Calculated properties

orthorhombic Cr3 Ru1 (space group No. 71) / SevenNet-l3i5 (machine-learned potential) / bulk modulus B0 203 GPa
tetragonal Bi2 Cu2 O2 S1 Se1 (space group No. 99) / HISS / calculated direct band gap 1.815 eV; vs experiment: BiCuOS0.5Se0.5 (alloy, P4/nmm): band gap 0.89 eV (infrared diffuse reflectance)
trigonal Cu3 K1 Se2 (space group No. 164) / hybrid DFT (HSE06) / mean atomic volume 27 Å3/atom
orthorhombic ordered PbGe0.25Sn0.75 (space group No. 35), +2.4% [001] uniaxial strain / hybrid DFT (HSE06) / calculated band gap Eg 0.0 eV